(010)-oriented orthorhombic TiRh$_6$Al$_5$ surface (space group Cmmm), 6.3 Å thick film | DFT-LDA | electron work function: 5.06 eV
(11-20)-oriented trigonal AuSnAs surface (space group P3m1), 9.8 Å thick film | r2SCAN+SOC | electron work function: 4.75 eV
Ga2Al (space group P4/mmm), (001) surface, 6.1 Å film | HSE06 hybrid DFT (remark: doubtful: the k-mesh, or the interpolation on it, may be too coarse) | electron work function: 4.50 eV
trigonal GeS (space group P3m1), two-dimensional crystal, number of layers: 5 | HSE06 hybrid DFT (remark: doubtful) | electron work function: 6.44 eV [measured: GeS (Pnma): work function 5.32 eV (photoemission)]
(010)-oriented monoclinic IrTe$_5$ surface (space group C2/m), 10.2 Å thick film | DFT-LDA | electron work function: 4.86 eV
ZrAuGa (space group Pnma), (110) surface, 6.9 Å film | SOGGA | electron work function: 4.08 eV
(100)-oriented monoclinic PdAuSn$_6$Sb$_2$ surface (space group C2), 11.6 Å thick film | r2SCAN meta-GGA (remark: doubtful: the cells may differ in a second way, such as a distortion that only some of them made, so their differences needn't come from the stated change) | electron work function: 4.20 eV
Sr$_2$CaMg$_3$, (110) thin film, around 9 Å in thickness, indices relative to the ordered structure's axes | EV93 | electron work function: 2.69 eV
(010)-oriented orthorhombic W$_2$GeSi$_3$ surface (space group Immm), 11.9 Å thick film | MGGAC | electron work function: 4.71 eV
(001)-oriented monoclinic Ba$_2$Mg$_2$Ga surface (space group C2/c), 11.2 Å thick film | r2SCAN meta-GGA | electron work function: 2.74 eV
MnNi$_5$, (10-10) thin film, film thickness ca. 7 Å, Miller–Bravais indices {11-20} in the hexagonal parent, Pt substitution at the outermost Ni positions | BLYP | electron work function: 5.04 eV
HfTiSi (space group P-62m), (10-10) surface, 12.0 Å film | r2SCAN meta-GGA | electron work function: 3.84 eV